Calculated properties

## lithium tantalum niobium oxide Li2TaNbO6 (No. 146), +1% biaxial strain in the (11-20) plane
GGA-PBE results
theoretical minimum direct band gap: 3.482 eV

## In2AlP3 (P3m1), +1.6% uniaxial strain along [0001], other dimensions held
GGA-PBE results
theoretical minimum direct band gap: 0.928 eV

## SrPbTi2O6 (Pmm2)
HSEsol results
theoretical minimum direct band gap: 4.213 eV

## Cu2WS2Se2 (No. 3)
LDA results
theoretical minimum direct band gap: 1.368 eV

## zinc blende GaN
B3LYP results
theoretical minimum direct band gap: 3.016 eV
expt.: band gap 3.3 eV (zincblende, 0 K, direct)

## K4ZnCSe (R3m), -2% biaxial strain in the (0001) plane
r²SCAN results
theoretical minimum direct band gap: 0.332 eV

## wurtzite MgTe, +2% biaxial strain in the (0001) plane
GW (G0W0@PBE) results
theoretical minimum direct band gap: 3.311 eV
expt.: unstrained MgTe (β, wurtzite, P63mc): band gap 3.49 eV (direct)

## CuAgCl2 (P-4m2), at 1 GPa
PBE0 results
theoretical minimum direct band gap: 2.779 eV

## AlB4P5 (No. 8)
HSE06@PBE results
theoretical minimum direct band gap: 1.357 eV

## zinc blende CdTe (No. 216), +2% biaxial strain in the (111) plane, other dimensions held
GGA-PBE results
theoretical minimum direct band gap: 0.420 eV
expt.: unstrained CdTe (F-43m): band gap 1.56 eV (0 K)

## Ga3PAsSb (No. 44)
GGA-PBEsol results
theoretical minimum direct band gap: 0.254 eV

## zinc tin oxide ZnSnO2 (No. 6)
GGA-PBE results
theoretical minimum direct band gap: 1.337 eV

## barium hafnium zirconium oxide Ba2HfZrO6 (No. 123), on the lattice of Sr2HfZrO6
GGA-PBE results
theoretical minimum direct band gap: 3.557 eV

## rutile MgF2 (No. 136)
r²SCAN results
theoretical minimum direct band gap: 8.106 eV
expt.: band gap 12.4 eV (reflectance)

## Ruddlesden-Popper Sr2SnO4 (No. 139), -1% biaxial strain in the (001) plane
GLLB-SC results
theoretical minimum direct band gap: 5.970 eV
expt.: unstrained Sr2SnO4 (Cmce): optical gap 4.6 eV (roughly, at an unstated temperature, by optical absorption)

## PbSiS3 (No. 161), +2% uniaxial strain along [0001], other dimensions held
WC results
theoretical minimum direct band gap: 1.429 eV